{"compound": "C49 TiSi2", "space_group": "Cmcm", "method": "r2SCAN-L", "cell volume per atom [A^3/atom]": 14.3, "experiment": "TiSi2 (Fddd): volume = 14.14 Å³/atom (diffraction)"}
{"compound": "CoHF3", "space_group": "No. 14", "method": "r2SCAN+rVV10", "compression modulus [GPa]": 69}
{"compound": "PrFeCo4", "space_group": "No. 187", "method": "r2SCAN meta-GGA", "remark": "4f moments left out", "magnetization M [μB per atom]": 1.51}
{"compound": "ErMnGe", "space_group": "Pnma", "system": "(210) surface", "method": "r2SCAN meta-GGA", "WF [eV]": 3.95}
{"compound": "HfNb3C4", "space_group": "No. 65", "method": "r2SCAN meta-GGA", "compression modulus [GPa]": 296}
{"compound": "chalcocyanite (CuSO4)", "method": "r2SCAN meta-GGA", "theoretical density [g/cm³]": 3.89, "ΔE vs. competing phases [meV per atom]": -62, "cohesive energy of the solid [eV per atom]": 4.25, "experiment": "density = 3.89 g/cm³ (chalcocyanite, calculated from the cell, X-ray cell), cohesive energy = 2385.2 kJ/mol (298.15 K, atomisation enthalpy at 298 K)"}
{"compound": "La7Ta8VO8N16", "space_group": "No. 1", "system": "(010) facet", "method": "r2SCAN meta-GGA", "surface energy per unit area [J m-2]": 1.32}
{"compound": "anilite (Cu7S4)", "method": "HSE06 hybrid DFT", "cell volume per atom [A^3/atom]": 15.6, "experiment": "volume = 15.48 Å³/atom (diffraction)"}
{"compound": "TeSe", "space_group": "P3121", "method": "r2SCAN+rVV10", "magnetization M [μB per atom]": 0.00}
{"compound": "Ca3Sn2O7", "space_group": "No. 36", "system": "(100) facet", "method": "r2SCAN meta-GGA", "valence band maximum below the vacuum level [eV]": 4.89}
{"compound": "CaPtO3", "space_group": "No. 63", "method": "a hybrid's calculation of manganese's light (HSE06 ΔSCF on r2SCAN+U's structure, scaled to measurement)", "Mn²⁺ emission energy [eV]": 2.174}
{"compound": "hcp Hf", "method": "r2SCAN meta-GGA", "elongation of the Wulff shape": 1.02, "flatness of the Wulff polyhedron": 1, "relative area of the most exposed facet family in the Wulff construction [%]": 44, "⟨γ⟩_Wulff [J m-2]": 2.009, "nanoparticle formation energy (size 5 nm) [eV per atom]": 0.346, "equilibrium morphology sphericity": 0.97}
{"compound": "thortveitite-type In2Si2O7", "method": "r2SCAN meta-GGA", "E_f [eV per atom]": -2.51}
{"compound": "SrNi3Ge2", "space_group": "No. 194", "method": "r2SCAN meta-GGA", "magnetization M [μB per atom]": 0.00}
{"compound": "La3Nd2Sn4", "space_group": "P21/c", "method": "r2SCAN+rVV10", "compression modulus [GPa]": 57}
{"compound": "BaAu3Ga2", "space_group": "No. 63", "method": "r2SCAN meta-GGA", "theoretical density [g/cm³]": 10.90, "ΔE vs. competing phases [meV per atom]": -16, "cohesive energy of the solid [eV per atom]": 3.59, "density of states at the Fermi energy [per eV per atom]": 0.47}
{"compound": "Y2Zr2N3", "space_group": "No. 12", "system": "(31-1) facet", "method": "RPA, on RPBE's structures", "adsorption energy of CO in the random phase approximation [eV]": -2.60}
{"compound": "Mg2Co3Si", "space_group": "No. 166", "system": "(10-11) facet", "method": "r2SCAN meta-GGA", "surface energy per unit area [J m-2]": 1.85}
{"compound": "In2Ti5N3", "space_group": "R-3m", "system": "face: (0 0 1)", "method": "r2SCAN meta-GGA", "surface energy γ of the (001) face with its energetically favored termination [J m-2]": 1.01, "Φ_(001) (most stable termination) [eV]": 3.89}
{"compound": "tetradymite-type Bi2Te2Se", "method": "HSE06 hybrid DFT", "calculated smallest direct band-gap energy Eg,dir [eV]": 0.72, "calculated band gap including spin-orbit coupling [eV]": 0.24, "experiment": "band gap = 0.3 eV (n-type), band gap = 0.3 eV"}
{"compound": "ZnIn2Te4", "space_group": "No. 82", "method": "HSE06 hybrid DFT", "calculated bandgap energy [eV]": 1.73, "experiment": "band gap = 1.4 eV (roughly, a direct gap, at an unstated temperature, by optical absorption)"}
{"compound": "Sc2BiSe", "space_group": "No. 166", "method": "DFT (PBEsol)", "magnetization M [μB per atom]": 0.00}
{"compound": "Mg3WN4", "space_group": "No. 31", "method": "HSE06 with spin-orbit coupling where it matters, over all directions", "effective mass of electrons [m_e]": 1.76}
{"compound": "Y4UPd15", "space_group": "P4/mmm", "method": "r2SCAN meta-GGA", "remark": "the magnetic order is undecided", "magnetization M [μB per atom]": 0.10}